{"formula": "BeRbSb", "sg": "P6₃/mmc", "xc": "DFT-HSE06", "bulk modulus [GPa]": 32}
{"formula": "delafossite copper gallium oxide", "case": "[112̄0] axis strained uniaxially by -0.75%", "xc": "PET-OMat-S (machine-learned potential)", "energy relative to the unstrained cell [meV/atom]": 0.381, "uniaxial stress, positive in tension [GPa]": -1.412}
{"formula": "Ag2MnF6", "sg": "C2/m", "xc": "vdW-DF-C09", "net magnetic moment [μB per atom]": 0.33}
{"formula": "2H-MoTe2", "sg": "P63/mmc", "xc": "PBEsol+DMFT", "calculated band gap [eV]": 0.78, "expt.": "band gap = 0.83 eV (2H hexagonal)"}
{"formula": "NiCo₂Fe₅", "sg": "R3m", "case": "(0001) biaxial strain, ε = +3.6%", "xc": "PBEsol+DMFT", "calculated band gap [eV]": 0.00}
{"formula": "NbNi", "sg": "Pmma", "case": "+1.2% uniaxial strain along [001]", "xc": "TM", "volume [Å³ per atom]": 14.0}
{"formula": "CuNiS2", "sg": "P63/mmc", "xc": "WC", "volume [Å³ per atom]": 15.9}
{"formula": "Pb₃Ca", "sg": "Pm3̄m", "case": "(001) biaxial strain, ε = -3%", "xc": "DFT (LDA)", "volume [Å³ per atom]": 26.9, "expt.": "unstrained Pb3Ca (Pm-3m): volume = 29.25 Å³/atom (diffraction)"}